| compound | space group | system | method | remark | result | lab value |
|---|---|---|---|---|---|---|
| indium monoarsenide (InAs) | F-43m | - | r2SCAN | - | cell length a 6.110 angstrom | a = 6.058 Å (zincblende, 300 K) |
| perovskite SrTiO3 with 1 Zr for Ti in 4 formula units | - | (001) film at -2% biaxial strain, space group P4, pseudocubic axes a ≤ b | LDA | not checked against measurements; for one orientation of the dopants | a-axis length 3.830 angstrom; b lattice parameter 3.830 angstrom; c 4.003 angstrom; cell volume per formula unit 58.72 Å³; ⟨B–X–B⟩ angle (B = octahedral cation, X = bridging anion) 166.7 ° | - |
| A7 elemental phosphorus | R-3m | - | PBEsol | without dispersion, so weakly bound layers or chains may lie too far apart | a$_{hex}$ 3.442 angstrom; lattice parameter c (hexagonal setting) 8.801 angstrom | - |
| bixbyite In2O3 | Ia-3 | - | HSE06 (as a correction to r2SCAN forces) | - | cell length a 10.151 angstrom | a = 10.117 Å (cubic bixbyite) |